Simulation summary

We ran HSE06@PBE on the barium aluminum hafnium oxide BaAl2HfO6 (space group P4/mmm, #123) and found that its theoretical direct band gap is 4.367 eV.
When antiperovskite Yb3SnO (space group Pm-3m) is calculated with MACE-MPA-0 (machine-learned potential), the ΔH_f is -1.84 eV per atom.
When the indium telluride InTe (space group P-6m2, #187) is calculated with GW (G₀W₀@PBE), the theoretical direct band gap is 0.700 eV. Experiment gives InTe (tetragonal TlSe-type, I4/mcm) a band gap of 0.4 eV (77 K, scanning tunnelling spectroscopy).
When intermetallic NiCu (space group P63/mmc, #194) is calculated with PBE (remark: doubtful), the electronic density of states near the Fermi level (within about 0.2 eV) is 0.851 states/eV per atom.
We ran PBEsol on spinel CdAl2S4 (space group Fd-3m) and found that its theoretical direct band gap is 2.502 eV. Measurements on CdAl2S4 (tetragonal, I-4) find a band gap of 4.2 eV (approximate).
When intermetallic TaNbCo6 (space group P4/mmm, #123) (+1.2% isotropic strain within the (100) plane) is calculated with LDA, the volume per atom is 11.3 Å^3/atom.
When Li5ScN2Te (space group P4/mmm, #123) is calculated with PET-OMat-S (machine-learned potential), the volume per atom is 15.8 Å^3/atom.
We ran SevenNet-l3i5 (machine-learned potential) on intermetallic Li2TiTa (space group Pmm2, #25) and found that its volume per atom is 17.3 Å^3/atom.
When MnBi (space group P63/mmc) is calculated with PBEsol, the net magnetization is 1.70 μB/atom. Experiment gives MnBi (P63/mmc) a saturation moment per atom of 1.92 μB (NiAs type, low-temperature phase).
When Mn3Ga (space group Pm) (-0.75% biaxial strain in the (001) plane) is calculated with PBEsol, the electronic density of states near the Fermi level (within about 0.2 eV) is 1.039 states/eV per atom, the max. atomic spin moment m_s is 2.244 μ_B, the E_strain is 1.689 meV per atom and the mean biaxial stress (tension positive) is -2.649 GPa. Experiment gives unstrained Mn3Ga (I4/mmm) an ordered moment of 2 μB (powder, for Mn, neutron diffraction).
We ran LDA on SnGe2O6 (space group C2, #5) (remark: doubtful: it relaxed to a cell whose proportions differ from the given one's by over 8%) and found that its theoretical bandgap is 2.16 eV.
We ran r2SCAN on 2H-GaSb (ε_[11-20] = -1.5%, uniaxial) (remark: doubtful: the cell may not be fully relaxed) and found that its volume per atom is 28.5 Å^3/atom.
When MnV3O6F2 (space group Amm2) is calculated with PBE+U, the volume per atom is 10.9 Å^3/atom.
We ran PBEsol on AgHF2 (space group R-3m) (on the lattice of NaHF2) and found that its minimum optical phonon frequency ω_min at the Γ point (imaginary modes negative) is 126.8 1/cm.
When GaInAsSb (space group R3m, #160) (+4.5% [0001] uniaxial strain, lateral dimensions fixed) is calculated with LDA, the mean distance to the closest neighbouring atom is 2.571 Å, the min. In–1NN distance is 2.648 Å and the longest In–neighbour distance in the first coordination sphere is 2.889 Å.
When CSi5 (space group P3m1, #156) is calculated with PET-MAD-S 1.6 (machine-learned potential), the ΔH_f is 0.26 eV per atom.
When Co2OF2 (space group I4/mmm, #139) is calculated with PBE+U, the volume per atom is 19.1 Å^3/atom.
When Mo4SSeTe6 (space group P3m1) (+1.5% uniaxial strain along [11-20]) is calculated with rev-vdW-DF2, the E_strain is 1.896 meV per atom and the axial stress under uniaxial loading (tensile positive) is 1.776 GPa.
We ran MACE-MPA-0 (machine-learned potential) on Ge-III and found that its volume per atom is 22.0 Å^3/atom. Experimentally, it has a volume of 20.45 Å³/atom (diffraction).
We ran PBE+D3(BJ) on Sn4S5Se3 (space group P3m1, #156) (+2.4% isotropic strain within the (0001) plane) and found that its lattice parameter a is 3.819 Å, its length of lattice vector c is 23.13 Å, its volumetric mass density is 4.957 g cm⁻³, its mean distance to the closest neighbouring atom is 2.652 Å, its min. Se–1NN distance is 2.717 Å and its longest Se–neighbour distance in the first coordination sphere is 2.725 Å.
When the magnesium zinc nitride Mg3ZnN (space group Pm-3m, #221) is calculated with BLYP, the electronic density of states near the Fermi level (within about 0.2 eV) is 0.336 states/eV per atom, the G_VRH is 50.99 GPa, the Hill-averaged Young's modulus is 124.4 GPa, the elastic stiffness c11 is 128.8 GPa, the elastic stiffness c12 is 46.52 GPa and the elastic stiffness c44 is 58.87 GPa.
We ran PBE+D4 on Hg3S2Se (space group C2, #5) and found that its ΔH_f is -0.19 eV per atom.
We ran PBEsol on the tungsten molybdenum selenide W2MoSe9 (space group Cmmm, #65) and found that its electronic density of states near the Fermi level (within about 0.4 eV) is 0.777 states/eV per atom.
When D022 TaAl3 (space group I4/mmm) is calculated with PBEsol, the bulk modulus B_0 is 139 GPa.
When Al7P3As2Sb2 (space group R3m, #160) (-3% isotropic strain within the (0001) plane) is calculated with r2SCAN, the E_strain is 22.79 meV per atom and the mean biaxial stress (tension positive) is -5.394 GPa.
When the lead zinc telluride PbZnTe2 (space group R-3m, #166) is calculated with PET-OMAD-S (machine-learned potential) (remark: without LO-TO splitting), the ω_max(Γ) is 119 1/cm.
When cubic SrHfO3 is calculated with PBEsol, the ΔH_f is -3.37 eV per atom. In the lab, SrHfO3 (Pnma) shows a formation enthalpy of -426.26 kcal/mol (298 K).
When Zn2SSe (space group P-4m2, #115) (+1.5% isotropic strain within the (001) plane) is calculated with Stillinger-Weber (force field), the E_strain is 3.005 meV per atom and the mean biaxial stress (tension positive) is 1.484 GPa.
When the potassium gold sulfide KAuS (space group Cmcm, #63) (ε_[001] = -1.6%, uniaxial) is calculated with AM05, the harmonic average of the effective mass of holes over crystal directions is 0.876 m_0.
We ran r2SCAN on NbMoCSi (space group R3m, #160) and found that its lattice parameter a is 3.129 Å, its length of lattice vector c is 19.29 Å, its volumetric mass density is 6.974 g cm⁻³ and its mean distance to the closest neighbouring atom is 2.272 Å.
We ran MACE-MPA-0 (machine-learned potential) on the strontium titanium tin oxide Sr3Ti2SnO9 (space group P4/mmm, #123) (ε_[100] = -1.2%, uniaxial) and found that its volume per atom is 12.7 Å^3/atom.
When CaAl2TiO6 (space group P4/mmm) is calculated with SCAN, the harmonic average of the effective mass of holes over crystal directions is 0.634 m_0.